Computed values

| crystal | symmetry | system | functional | remark | result | measured |
|---|---|---|---|---|---|---|
| cubic Y₆InSnC₂ | Fm3̄m, #225 | in the Y₆SnGeC₂ lattice | DFT (PBEsol) | without LO-TO splitting | highest-frequency Γ mode without LO–TO splitting 508 cm-1 | - |
| chalcopyrite AgGaTe₂ | - | -0.75% axial strain in the [110] direction | DFT (r2SCAN) | without LO-TO splitting | highest-frequency Γ mode without LO–TO splitting 201 cm-1 | - |
| tetragonal RbLi₂H₃ | I4/mmm, #139 | - | r2SCAN+D3(BJ) | - | max. Γ phonon freq. (computed cell) 1048 cm-1 | - |
| tetragonal K₂TeBr₄ | I4/mmm, #139 | - | DFT (LDA) | - | hole effective mass (harmonic mean over directions) 2.500 m_e; Hill-averaged shear modulus G_H 8.36 GPa; modulus of elasticity (Hill average) 21.41 GPa; elastic constant C11 40.98 GPa; elastic constant C12 11.67 GPa | - |
| monoclinic YHfAg | P2₁/m, #11 | - | MS-PBEl | - | near-Fermi-level density of states (DOS, window half-width ≈ 0.4 eV) 0.815 states/eV per atom | - |
| double perovskite Ba₂ErBiO₆ | - | - | WC | - | magnetic moment 0.30 μ_B/atom | - |
| tetragonal ScTiInAl | I4/mmm, #139 | in the ZrScInAl lattice | hybrid DFT (HSE06) | - | magnetic moment 0.49 μ_B/atom | - |
| cubic Ni₃Sb | Pm3̄m, #221 | - | DFT (PBEsol) | - | λ_ep 0.372; electron mean free path at 300 K 3.672 nm | - |
| LiCuHgSnS4 | I-4 | - | DFT (r2SCAN) | - | hole effective mass (harmonic mean over directions) 0.445 m_e | - |
| Cu2Sb-type MnAlGe | P4/nmm, #129 | +2% axial strain in the [001] direction | hybrid DFT (HSE06) | - | computed bandgap energy 0.00 eV | unstrained MnAlGe (P4/nmm): band gap = 0 eV (metallic, no gap) |
| rhombohedral Mn₂CoMoO₆ | R3, #146 | - | MACE-MPA-0 (machine-learned potential) | doubtful: it relaxed to a cell whose proportions differ from the given one's by over 8%; without LO-TO splitting | highest-frequency Γ mode without LO–TO splitting 693 cm-1 | - |
| monoclinic GaAl₃As₃Sb | Cm, #8 | under biaxial strain of -0.5% in the (100) plane | PBEsol+D3 | - | computed bandgap energy 0.82 eV | - |
| Sc4La3BiO12 | P1 | -1% biaxial strain in the (001) plane | PET-MAD-S 1.6 (machine-learned potential) | - | V/N 13.2 Å^3/atom | - |
| hexagonal Fe₃PbSi₂ | P6̄m2, #187 | - | DFT (PBEsol) | - | lowest Γ-point phonon frequency excluding acoustic modes (imaginary reported as negative) 113.7 cm-1 | - |
| tetragonal Ca₂ZnAuN | P4/mmm, #123 | - | DFT (r2SCAN) | - | V/N 18.9 Å^3/atom | - |
| Fr2KBiH2F4 | I4/mmm | - | PET-MAD-S 1.6 (machine-learned potential) | - | Hill-averaged shear modulus G_H 13.66 GPa; modulus of elasticity (Hill average) 34.85 GPa; elastic constant C11 50.49 GPa; elastic constant C12 30.09 GPa; elastic constant C13 3.44 GPa; elastic constant C33 59.31 GPa | - |
| tetragonal IrAuSn₄ | P4/mmm, #123 | - | DFT (PBEsol) | - | lowest Γ-point phonon frequency excluding acoustic modes (imaginary reported as negative) 62.33 cm-1; ab-plane electron-phonon resistivity at 300 K 21.53 uOhm cm; phonon-limited resistivity along the c axis at 300 K 17.12 uOhm cm; λ_ep 0.429; electron mean free path at 300 K 8.706 nm | - |
| tetragonal Mg₂Zn₂SeTe₃ | P4̄m2, #115 | - | DFT (LDA) | - | computed lowest direct band-gap energy E_dir 1.843 eV | - |
| tetragonal BaSr₂PbSb₂O | I4mm, #107 | - | DFT (LDA) | - | heat of formation -1.43 eV per atom | - |
| LiHfPtIn | F-43m | - | TASK | - | computed lowest direct band-gap energy E_dir 2.265 eV | - |
| RbMg3ZnPAs2 | Pmm2 | - | DFT (PBEsol) | - | computed lowest direct band-gap energy E_dir 1.039 eV | - |
| BaMgPH | P63mc | - | DFT (r2SCAN) | - | lowest Γ-point phonon frequency excluding acoustic modes (imaginary reported as negative) 67.73 cm-1; ε_∞ (isotropic average) 6.071; orientationally averaged refractive index in the long-wavelength limit 2.464 | - |
| monoclinic ordered HgBr₁.₅I₀.₅ | Cm, #8 | - | BEEF-vdW | - | Hill-averaged shear modulus G_H 2.37 GPa; modulus of elasticity (Hill average) 6.02 GPa; ν_H 0.272 | - |
| tetragonal Y₅Ag | P4/mmm, #123 | - | DFT (r2SCAN) | - | ab-plane electron-phonon resistivity at 300 K 76.24 uOhm cm; phonon-limited resistivity along the c axis at 300 K 218.8 uOhm cm; λ_ep 1.033; electron mean free path at 300 K 1.715 nm | - |